First-principles data

Calculations on Mo2S3Se (space group Cm) with PBE+D3(BJ) yield a calculated lowest direct band-gap energy E_dir of 1.443 eV.
With B3LYP, we obtain for TiHfGe₂O₈ (space group Immm) a calculated lowest direct band-gap energy E_dir of 3.341 eV.
Calculations on zinc telluride (ZnTe) (space group P6₄22) with DFT-PBE yield a calculated lowest direct band-gap energy E_dir of 0.271 eV. Experiment gives ZnTe (sphalerite, F-43m) a band gap of 2.25 eV (at Γ).
With GW (G₀W₀@PBE), we obtain for cubic TaAgO₃ (+4.5% biaxial strain in the (001) plane) a calculated lowest direct band-gap energy E_dir of 3.311 eV.
Calculations on Mo₂W₂STe₇ (space group Pm) with HSE06@PBE yield a calculated lowest direct band-gap energy E_dir of 1.253 eV.
With HSE06@PBE, we obtain for gallium oxide (Ga₂O₃) (space group Ia3̄) a calculated lowest direct band-gap energy E_dir of 3.881 eV. In the lab, Ga2O3 (β, C2/m) shows a smallest direct gap of 4.9 eV (ARPES).
Calculations on ordered Sc₀.₅Al₀.₅N (space group R3m) (+1.5% biaxial strain in the (10-10) plane) with DFT-HSE06 yield a calculated lowest direct band-gap energy E_dir of 4.417 eV.
Calculations on tetragonal BaTiO3 (space group P4mm) with DFT-PBE yield a calculated lowest direct band-gap energy E_dir of 2.385 eV. Measurements on it find a smallest direct gap of 3.13 eV (tetragonal, single crystal, 298 K, from k^2 extrapolation, optical absorption edge).
Calculations on 1T-PtS₂ with DFT-r2SCAN yield a calculated lowest direct band-gap energy E_dir of 0.887 eV.
Calculations on ScCuSTe (space group Pmm2) (-1% uniaxial strain along [001]) with DFT-HSE06 (remark: doubtful: the gap is so narrow that the bands may be crossed or inverted) yield a calculated lowest direct band-gap energy E_dir of 0.432 eV.
With PBE0@PBE, we obtain for wurtzite GaP (+1.6% uniaxial strain along [11-20]) a calculated lowest direct band-gap energy E_dir of 2.643 eV. When GaP (wurtzite, P63mc) is measured, the band gap is 2.13 eV (nanostructure, 4 K).
Calculations on ZrHfSi₂O₈ (space group Pmmm) with mBJ yield a calculated lowest direct band-gap energy E_dir of 3.375 eV.
Calculations on beta-Ge3N4 (space group P63/m) with LAK yield a calculated lowest direct band-gap energy E_dir of 2.648 eV.
Calculations on CuCNSe (space group R3m) (on the lattice of CuCNS) with B3LYP yield a calculated lowest direct band-gap energy E_dir of 3.663 eV.
With DFT (LDA), we obtain for 3R-WS₂ a calculated lowest direct band-gap energy E_dir of 1.908 eV. When WS2 (R3m) is measured, the smallest direct gap is 2.06 eV (3R, 77 K, A exciton transition energy, exciton binding not added).
With HSE06@PBE, we obtain for Na₂CO₃ (space group P6₃/mmc) (+4.5% biaxial strain in the (0001) plane) a calculated lowest direct band-gap energy E_dir of 4.903 eV.
Calculations on Y₂C₂N₄O (space group C2/c) with DFT-PBE yield a calculated lowest direct band-gap energy E_dir of 3.627 eV.
Calculations on ordered Sc₀.₅Ga₀.₅N (space group R3̄m) (-0.5% biaxial strain in the (10-10) plane) with DFT-PBE yield a calculated lowest direct band-gap energy E_dir of 2.668 eV.
Calculations on W2SeTe3 (space group P3m1) (at 1.5 GPa) with HSE06@PBE yield a calculated lowest direct band-gap energy E_dir of 1.451 eV.
Calculations on normal spinel Ga₂MnO₄ with DFT-PBEsol yield a calculated lowest direct band-gap energy E_dir of 0.966 eV.
With HSE06@PBE, we obtain for barium strontium niobium oxide (Ba₃SrNb₂O₉) (space group P6₃/mmc) a calculated lowest direct band-gap energy E_dir of 5.249 eV.
With HSE06@PBE, we obtain for ordered Ge₂.₅Si₀.₅N₄ (space group F4̄3m) a calculated lowest direct band-gap energy E_dir of 3.038 eV.
With DFT (LDA), we obtain for silver copper chloride (AgCuCl₂) (space group P3m1) (-2.4% biaxial strain in the (0001) plane) a calculated lowest direct band-gap energy E_dir of 0.188 eV.
Calculations on Zn₄SSe₂Te (space group P3m1) with DFT-PBEsol yield a calculated lowest direct band-gap energy E_dir of 0.209 eV.
Calculations on WSSe (space group P6̄m2) with vdW-DF-cx yield a calculated lowest direct band-gap energy E_dir of 1.047 eV. When WSSe (alloy, P63/mmc) is measured, the optical gap is 1.77 eV (1 layer, micro-photoluminescence peak).
With PBEsol+D3(BJ), we obtain for ordered In₀.₂₅Ga₀.₇₅Se (space group Cm) (-0.8% biaxial strain in the (100) plane) a calculated lowest direct band-gap energy E_dir of 0.810 eV.
With GW (G₀W₀@PBE), we obtain for PbCsBr₂I (space group P4/mmm) (+1.6% biaxial strain in the (100) plane) a calculated lowest direct band-gap energy E_dir of 2.142 eV.
Calculations on Mo₂SSe₂Te (space group Pm) (-2% uniaxial strain along [010]) with GW (G₀W₀@PBE) yield a calculated lowest direct band-gap energy E_dir of 1.394 eV.
Calculations on zirconium tin oxide (ZrSnO₄) (space group Cmmm) (-1% biaxial strain in the (010) plane) with GW (G₀W₀@LDA) yield a calculated lowest direct band-gap energy E_dir of 4.104 eV.
With PBE+D3(BJ), we obtain for B₈N₆PAs (space group Pmm2) (remark: doubtful: the gap is so narrow that the bands may be crossed or inverted) a calculated lowest direct band-gap energy E_dir of 0.207 eV.
With HSE06@PBE, we obtain for ordered AlP₀.₇₅As₀.₂₅ (space group P4̄m2) (+2.25% biaxial strain in the (001) plane) a calculated lowest direct band-gap energy E_dir of 2.026 eV.
With mBJ, we obtain for Ta3VO10 (space group P-4) a calculated lowest direct band-gap energy E_dir of 3.171 eV.